DFT results

compound, symmetry, case, lab value, method, average volume per atom [Å³/atom]
Cu2ZnGaTe4, I-4, under uniaxial strain of -0.5% in the [100] direction, -, r2SCAN meta-GGA, 26.9
TiBiO3, Pm-3m, -, -, r2SCAN+rVV10, 12.1
MoZrTi2O8, P422, -, -, CHGNet 0.3.0 (machine-learned potential), 10.7
Si5Ge3Sn2, Cm, under uniaxial strain of -0.75% in the [001] direction, -, SevenNet-0 (machine-learned potential), 23.9
Pd3In7, Im-3m, under uniaxial strain of +2.4% in the [001] direction, -, GGA-PBEsol, 21.2
CaPbTeO6, P312, -, -, GGA-PBEsol, 14.1
Ta2V2HfCr7Mo4, I-42m, -, -, SevenNet-l3i5 (machine-learned potential), 14.5
RbLiMoO4 (rubidium lithium molybdate), P31c, under biaxial strain of +1% in the (0001) plane, -, GGA-PBEsol, 18.2
Mn4Co2SiGe, P-4m2, -, -, GGA-PBEsol, 11.0
Ti6Al2O, P-3m1, -, -, vdW-DF3-opt1, 14.8
Ru2CoNiAl4, P4/mmm, P4/mmm order with 33% unlike pairs, -, r2SCAN meta-GGA, 12.5
Nb2WSi3C6, P3m1, -, -, GGA-PBEsol, 11.9
V2MoO8, C2/m, at p = 6 GPa, V2MoO8 (Cmm2) at ambient pressure: volume 13.18 Å³/atom (diffraction), PET-OMAD-S (machine-learned potential), 12.0
Sr2RhCdN, P4/mmm, -2% uniaxial strain along [001], -, DFT-LDA, 21.2
SnReS2Se2, C2/m, -, -, r2SCAN+rVV10, 23.3
vacancy-ordered double perovskite cesium tin(IV) chloride, Fm-3m, -, volume 30.78 Å³/atom (diffraction), PET-MAD-S 1.6 (machine-learned potential), 31.9